Computed values

HSE06 predicts that a two-dimensional (2D) nanosheet of GeCrTe₃ has a maximum site-projected spin moment of 3.240 Bohr magnetons.

r2SCAN gives MgZn₃Cd₂O₆ (Cm, No. 8) a computed VBM–CBM gap of 1.0 eV.

r2SCAN gives a (111)-oriented fluorite-type NiSi₂ surface (12.4 Å film) a work function of 4.6 eV. In experiments on NiSi2 (Fm-3m), the work function is 5.03 eV.

BLYP+D3 predicts that a neutral Te-on-Se antisite (site 1 of 2) in In3GaTe2Se2 (P3m1) (32-atom cell, from the pure elements) (remark: doubtful: it includes the strain energy of another functional's geometry) has a formation energy E_f of 0.6 eV.

r²SCAN+SOC gives La₂BC₃ (Amm2, No. 38) an electronic density of states near the Fermi level (within about 0.4 eV) of 0.231 states/eV per atom.

PBE predicts that Ca₂NI (R3̄m, No. 166) has a computed minimum direct band gap of 2.385 eV.

PBEsol predicts that a (010)-oriented HfTiSi₂ surface (P2₁/m, No. 11) (5.6 Å film) has a work function of 4.0 eV.

PBE gives BaS₂ (C2/c, No. 15) an a of 9.324 Å, a length of lattice vector b of 4.823 Å and a lattice constant c of 9.099 Å. As measured, it has a = 9.299, b = 4.736, c = 8.993 Å (diffraction, on the paper's own axes).